First-principles data

With r2SCANh, we obtain for rock-salt CaS (space group Fm-3m) a theoretical band gap of 3.38 eV. Experimentally, it has a band gap of 4.41 eV.

With GW (G0W0@PBE), we obtain for Li4SeS (space group R-3m) (1 + 1 superlattice) a theoretical band gap of 4.54 eV.

Calculations on HfPtSi (space group F-43m) with DFT-LDA yield a theoretical band gap of 1.34 eV.

Calculations on MgO (-2.4% equibiaxial strain in (001)) with GW (G0W0@PBE) yield a theoretical band gap of 7.49 eV. When unstrained MgO (Fm-3m) is measured, the band gap is 7.8 eV.

With mBJ, we obtain for rutile SnO2 (+2.25% equibiaxial strain in (001)) a theoretical band gap of 2.67 eV. As measured, unstrained SnO2 (P42/mnm) has a band gap of 3.47 eV (298 K).

With r²SCAN, we obtain for WV2Ru (space group Fm-3m) (on the lattice of WMo2Ru) a theoretical band gap of 0.00 eV.

Calculations on KTaO3 (space group Pm-3m) (at 5 GPa) with HSE06@PBE yield a theoretical band gap of 3.97 eV. As measured, KTaO3 (perovskite, Pm-3m) at ambient pressure has a band gap of 3.6 eV.

Calculations on CdCS3 (space group R-3c) with HSE06@PBE yield a theoretical band gap of 1.54 eV.

Calculations on ZnSe (+2.25% equibiaxial strain in (001)) with PBE0@PBE yield a theoretical band gap of 2.92 eV. Experimentally, ZnSe (F-43m) has a band gap of 2.7 eV (p-type).

With DFT-LDA, we obtain for CdTe a theoretical band gap of 0.63 eV. When it is measured, the band gap is 1.47 eV (300 K).

Calculations on InAl2As2Sb (space group I-4m2) with GW (G0W0@PBE) yield a theoretical band gap of 1.38 eV.

Calculations on α-CsCl with GW (G0W0@PBE) yield a theoretical band gap of 7.89 eV. In the lab, it shows a band gap of 8.3 eV (CsCl type, mostly low-temperature values).

With GGA-PBEsol, we obtain for marcasite-type FeSe2 (space group Pnnm) (+2% uniaxial strain along [001], other dimensions held) a theoretical band gap of 0.37 eV. Experimentally, unstrained FeSe2 (Pnnm) has a band gap of 0.9 eV.

With SCAN, we obtain for In3AlSb4 (space group P-43m) a theoretical band gap of 0.23 eV.

Calculations on InP with PBEsol+SOC yield a theoretical band gap of 0.54 eV. In the lab, it shows a band gap of 1.35 eV (sphalerite, at Γ).

Calculations on antifluorite Li2S (space group Fm-3m) with HSE yield a theoretical band gap of 4.35 eV.

Calculations on NbW (space group Pm-3m) with r²SCAN yield a theoretical band gap of 0.00 eV.

Calculations on epsilon-FeSi (space group P213) (16 GPa) with PBE0 (remark: doubtful) yield a theoretical band gap of 1.83 eV. When FeSi (cubic B20, P213) at ambient pressure is measured, the band gap is 0.07 eV (single crystal, infrared reflectivity).

Calculations on CaMg2As2 (space group P-3m1) (3 GPa) with LAK yield a theoretical band gap of 1.85 eV.

With SCAN, we obtain for LaGe2 (space group I4/mmm) a theoretical band gap of 0.00 eV. In the lab, LaGe2 (ThSi2 type (tI12), I41/amd) shows a band gap of 0 eV (a metal, no gap).

Calculations on rhombohedral AlF3 (-3% equibiaxial strain in (0001)) with GGA-PBEsol yield a theoretical band gap of 7.99 eV. When unstrained AlF3 (R-3c) is measured, the band gap is 11.0 eV (approximate value).

With DFT-LDA, we obtain for Li4H3I (space group Pm-3m) a theoretical band gap of 3.43 eV.

Calculations on beta-H2CdO2 with GW (G0W0@PBE) yield a theoretical band gap of 3.34 eV. Experiment gives H2CdO2 (P-3m1) a band gap of 4.45 eV (nanostructure, 40 nm, optical absorption).

Calculations on cubic BN (+1% equibiaxial strain in (001)) with RPBE yield a theoretical band gap of 4.36 eV. In the lab, unstrained BN (zinc blende, F-43m) shows a band gap of 6.2 eV (soft x-ray emission spectroscopy).